Simulation summary

## LaOs2Si2 (space group I4/mmm, No. 139)
DFT (LDA) results
electronic DOS in a window of about ±0.2 eV centered on the Fermi energy: 0.508 states/eV per atom

## Ta4WC5 (space group I4/m, No. 87), uniaxial strain ε = +4.5% along [001]
PET-OMAD-S (machine-learned potential) results
V/N: 11.1 Å3/atom

## AgZnGaAs2 (space group P2/m)
DFT (PBE) results
V/N: 20.3 Å3/atom

## ZrMoIr2Si2 (space group Pmc2_1, No. 26), at a pressure of 4 GPa
DFT (r2SCAN) results
electronic DOS in a window of about ±0.4 eV centered on the Fermi energy: 0.422 states/eV per atom

## WNiAl3 (space group I4mm, No. 107), at a pressure of 10 GPa
SevenNet-l3i5 (machine-learned potential) results
V/N: 13.2 Å3/atom

## Cd2SSe (space group P6_3mc, No. 186), lattice parameters set to Hg2SSe values
DFT (PBE) results
remark: without LO-TO splitting
highest phonon wavenumber at q = 0 (without LO–TO splitting): 265 cm-1

## IrAgNiAl9 (space group P4mm)
DFT (LDA) results
formation energy: -0.21 eV per atom

## BNT (space group P4mm, No. 99)
LAK results
hole effective mass (harmonic mean over directions): 0.570 m0

## Fe2CoNi (space group P4/mmm, No. 123)
DFT (PBEsol) results
mean Fermi velocity ⟨v_F⟩: 3.099 10⁵ m/s
max. atomic spin moment m_s: 2.513 μB

## marcasite-type ruthenium diphosphide
PET-MAD-S 1.6 (machine-learned potential) results
bulk elastic modulus: 135 GPa

## Li2SrSnS4 (space group I-42m), +2.4% uniaxial strain along [100]
DFT (PBE) results
hole effective mass (harmonic mean over directions): 0.855 m0
strain energy per atom: 2.294 meV atom⁻¹
uniaxial stress (tension positive): 1.364 GPa

## Cr2HfZrN4 (space group P2/m, No. 10), lattice parameters set to Cr2HfTiN4 values
revPBE results
net magnetization: 0.51 μ_B/atom

## NiAg3 (space group I4/mmm, No. 139)
DFT (PBEsol) results
remark: doubtful
electronic DOS in a window of about ±0.2 eV centered on the Fermi energy: 0.515 states/eV per atom

## α-scandium
revPBE results
V/N: 25.3 Å3/atom
experiment: volume 24.97 Å³/atom (diffraction)

## Co4HfZrGe4 (space group Cmmm, No. 65)
DFT (PBEsol) results
V/N: 14.1 Å3/atom

## hafnium(IV) oxide (space group Pca2_1, No. 29), +1.5% (001) biaxial strain
DFT (LDA) results
V/N: 10.9 Å3/atom
experiment: unstrained HfO2 (P21/c): volume 11.53 Å³/atom (diffraction)

## WHfCN (space group P4/mmm, No. 123)
optB88-vdW results
V/N: 11.1 Å3/atom

## Co2Au (space group I4/mmm, No. 139)
DFT (PBE) results
stiffness matrix element C12: 113.7 GPa
stiffness matrix element C13: 146.8 GPa
stiffness matrix element C33: 197.7 GPa
stiffness matrix element C44: 81.23 GPa
max. atomic spin moment m_s: 1.771 μB
ν (Hill average): 0.343

## Sr2ZrHfO6 (space group P4/mbm, No. 127)
HSE06@PBE results
calculated band-gap energy: 5.75 eV

## Pd4Au3Ag2In3 (space group P-3m1)
DFT (LDA) results
calculated band-gap energy: 0.00 eV

## BaGdSi4 (space group Immm, No. 71), +1% (010) biaxial strain
SevenNet-0 (machine-learned potential) results
strain energy per atom: 1.076 meV atom⁻¹
mean biaxial stress (tension positive): 0.750 GPa

## InGaSe2 (space group P4/mmm)
DFT (PBEsol) results
V/N: 22.4 Å3/atom

## Ga2AlN3 (space group P3m1, No. 156), uniaxial strain ε = +0.8% along [0001]
DFT (PBEsol) results
strain energy per atom: 0.791 meV atom⁻¹
uniaxial stress (tension positive): 3.004 GPa

## cadmium(II) selenide (space group P6_3/mmc, No. 194)
DFT (PBE) results
crystal density: 6.637 g cm⁻³
mean distance to the closest neighbouring atom: 2.882 angstrom
lattice parameter a: 4.063 angstrom
lattice parameter c: 6.697 angstrom
mean Cd-site bond distance (CN = 6): 2.882 angstrom
experiment: CdSe (hexagonal, class 6mm, P63mc): density 5.68 g/cm³

## tantalum(IV) carbide (space group P6_3mc, No. 186)
PET-OMat-S (machine-learned potential) results
V/N: 14.1 Å3/atom
experiment: TaC (Fm-3m): volume 11.04 Å³/atom (diffraction)

## SiWO5 (space group I4mm, No. 107)
DFT (PBE) results
remark: doubtful
hole effective mass (harmonic mean over directions): 1.383 m0

## CoPt2NiSi4 (space group Pm)
MACE-MPA-0 (machine-learned potential) results
VRH shear modulus G: 80.80 GPa
E_VRH: 211.5 GPa
ν (Hill average): 0.309
polycrystalline longitudinal sound velocity: 5.546 km/s
transverse acoustic velocity v_T in polycrystalline form: 2.917 km/s
θ_D from elastic constants: 407.3 K

## Sn2GeSi (space group R3m)
DFT (PBE) results
electronic DOS in a window of about ±0.2 eV centered on the Fermi energy: 0.193 states/eV per atom
mean Fermi velocity ⟨v_F⟩: 5.012 10⁵ m/s

## In3P2Sb (space group P3m1, No. 156)
DFT (LDA) results
formation energy: -0.12 eV per atom

## zinc blende ZnSe
DFT (PBE) results
remark: without LO-TO splitting
highest phonon wavenumber at q = 0 (without LO–TO splitting): 216 cm-1
experiment: highest zone-centre phonon 205 cm⁻¹ (zinc blende, powder, 300 K, Raman scattering)

## red copper oxide (space group Pn-3m, No. 224), +1.5% biaxial strain parallel to (001), zero out-of-plane strain
DFT (PBEsol) results
remark: without LO-TO splitting
highest phonon wavenumber at q = 0 (without LO–TO splitting): 623 cm-1
experiment: unstrained Cu2O (cuprite, Pn-3m): highest zone-centre phonon 605 cm⁻¹ (single crystal, infrared reflectance with Kramers-Kronig transformation)

## Mn2PtZn (space group P4mm, No. 99)
MACE-MPA-0 (machine-learned potential) results
remark: not the ground state; doubtful: it relaxed to a cell whose proportions differ from the given one's by over 8%
bulk elastic modulus: 113 GPa